DFT results

We ran r²SCAN+D3(BJ) on a sheet of Sb2Se2Te [R-3m] (1 layer) and found that its directional harmonic mean hole mass ⟨1/m_h*⟩⁻¹ is 0.635 m0.
When a 2D sheet of GeSb₂SeTe₃ is calculated with revTPSS (remark: doubtful), the electron affinity is 4.72 eV.
We ran PET-OMAD-S+D3(BJ) (machine-learned potential) on Ir2SbAsS2 [P21] and found that its G_H is 96.22 GPa, its Young's modulus (Voigt–Reuss–Hill average) is 242.9 GPa, its Poisson's ratio (Hill) is 0.262, its longitudinal wave velocity of the polycrystalline aggregate is 5.286 km s⁻¹, its transverse acoustic velocity v_T in polycrystalline form is 3.002 km s⁻¹ and its Debye temperature from elastic constants is 388.5 K.
Experimentally, CsPbCl3 (Pm-3m) has a volume of 35.22 Å³/atom (diffraction). We ran DFT (PBEsol) on cubic caesium lead chloride [Pm3̄m] and found that its atomic volume is 35.5 A^3/atom.
When a 2D sheet of gamma-indium(II) selenide (1 layer) is calculated with HSE06@PBE, the valence band maximum below the vacuum level is 6.44 eV.
We ran HSE06@PBE on GaAlN2 [P3m1] and found that its theoretical band gap E_g is 4.20 eV.
When a neutral Ni vacancy in NiAsP [Pca21] (24-atom cell) is calculated with DFT (PBE), the average DOS within approximately ±0.4 eV of the Fermi level is 0.355 states/eV per atom.
When AlAs₃Ga₃In₂P₃ [P1] is calculated with HSE06@PBE, the theoretical band gap E_g is 1.44 eV.
When a (110) slab of Al₂NiRu [P4/mmm] (4.2 Å film) is calculated with DFT (PBE), the average nearest-neighbor distance ⟨d_NN⟩ is 2.498 angstrom, the z_max − z_min of the slab's atomic positions is 2.124 angstrom and the minimum distance between any two atoms is 2.479 angstrom.
We ran HSE06@PBE on a (112̄0) slab of SeTeZn₂ [P3m1] (6.3 Å film) and found that its electron affinity is 3.24 eV.
When a sheet of Pb4SeS3 is calculated with DFT-LDA (remark: doubtful: the cell and its end members may not have kept one structure), the enthalpy of mixing from the two-dimensional end members PbSe and PbS of the same structure type is -0.368 meV per atom.
We ran r2SCAN meta-GGA on a neutral sulfur self-interstitial in MoS₄W [P6̄m2] (24-atom cell, from the pure elements) (remark: doubtful: it includes the strain energy of another functional's geometry) and found that its formation enthalpy is 3.11 eV.
We ran PBE+D3(BJ) on a 2D sheet of Hf₂S₆Ti [C2/m] (1 layer) and found that its average nearest-neighbor distance ⟨d_NN⟩ is 2.476 angstrom, its distance between the outermost atomic planes is 2.960 angstrom, its lattice parameter along the a axis is 3.542 angstrom and its lattice parameter b is 18.36 angstrom.
When a (001) slab of rock salt indium mononitride (4.7 Å film) is calculated with optB88-vdW, the E_surf is 0.99 J/m².
We ran DFT (PBE) on a (010) slab of Ba₂LaNbO₆ [C2/m] (12.1 Å film) and found that its valence band maximum below the vacuum level is 4.70 eV.
When a neutral N-on-C antisite (next to 3 Hf and 3 Ti) in Hf3TiC2N2 [R3m] (32-atom cell, from the pure elements) is calculated with DFT (PBEsol), the formation enthalpy is -1.86 eV.
When BiSb₂ScSe₂Te₄ [Pm] is calculated with DFT (PBEsol), the directional harmonic mean hole mass ⟨1/m_h*⟩⁻¹ is 0.394 m0.
When a neutral vacant germanium site (site 7 of 9) in Ge₉Sn [R3m] (30-atom cell, Sn-rich) is calculated with r2SCAN meta-GGA (remark: doubtful: it includes the strain energy of another functional's geometry), the formation enthalpy is 2.87 eV.
When Ba₂Te₃ [I4₁md] is calculated with HSE06 hybrid DFT, the theoretical band gap E_g is 0.75 eV.
When oxygen incorporated on the nitrogen sublattice (site 1 of 6) in Al₄GaInN₆ [Cm] (1 in 24) is calculated with r2SCAN meta-GGA, the lattice parameter along the a axis is 16.70 angstrom, the lattice parameter b is 3.183 angstrom, the unit cell dimension c is 5.162 angstrom, the ⟨d⟩ from the doped site to its 4 NNs is 2.008 angstrom and the change in average atomic volume is 0.786 %.
When B₂NP [R3m] is calculated with DFT (PBEsol), the compression modulus is 222 GPa.
In experiments on SnS2 (P-3m1), the ionisation energy is 6.44 eV (single crystal, 300 K, slight surface contamination, possible band bending, XPS). We ran HSE06 hybrid DFT on a 2D sheet of 4H-stannic sulfide (2 layers) and found that its valence band maximum below the vacuum level is 7.30 eV.
When a (110) slab of FeMnV₂ [P4/mmm] (8.0 Å film) is calculated with DFT-LDA (remark: doubtful), the E_vac − E_F is 4.95 eV.
When a 2D sheet of ClCuPSb [P3m1] (1 layer) is calculated with HSEsol (remark: doubtful), the valence band maximum below the vacuum level is 7.05 eV.
When a (010) slab of niobia [Pmmn] (6.5 Å film) is calculated with r2SCAN meta-GGA, the average nearest-neighbor distance ⟨d_NN⟩ is 1.866 angstrom, the z_max − z_min of the slab's atomic positions is 4.598 angstrom and the minimum distance between any two atoms is 1.810 angstrom.
We ran EAM (force field) on a (110) slab of Fe₄Ni [I4/m] (8.9 Å film) and found that its E_surf is 1.78 J/m².
When BiSbTe₃ [R3m] is calculated with PBE+D3(BJ), the atomic volume is 32.3 A^3/atom.
We ran PBEsol0 on AlAs₆GaIn₄ [P1] and found that its theoretical largest gap near E_F is 1.552 eV and its theoretical energy gap between occupied and unoccupied states is 1.552 eV.
We ran r2SCAN meta-GGA on a (001) slab of NiPdSi₂ [P2₁] (13.9 Å film) and found that its E_vac − E_F is 4.73 eV.
When a (0001) slab of A7 elemental antimony (3.7 Å film) is calculated with DFT (PBEsol), the average nearest-neighbor distance ⟨d_NN⟩ is 2.926 angstrom, the z_max − z_min of the slab's atomic positions is 1.538 angstrom and the minimum distance between any two atoms is 2.926 angstrom.
When the (110) surface of CsTlClI [P4mm] (13.7 Å film) is calculated with r²SCAN+D3(BJ) (remark: doubtful: it includes the strain energy of another functional's geometry), the E_surf is 0.13 J/m².
When a 2D sheet of Br₂NbP₂Sc [Pm] (3 layers) is calculated with HSE03 (remark: doubtful), the valence band maximum below the vacuum level is 5.91 eV.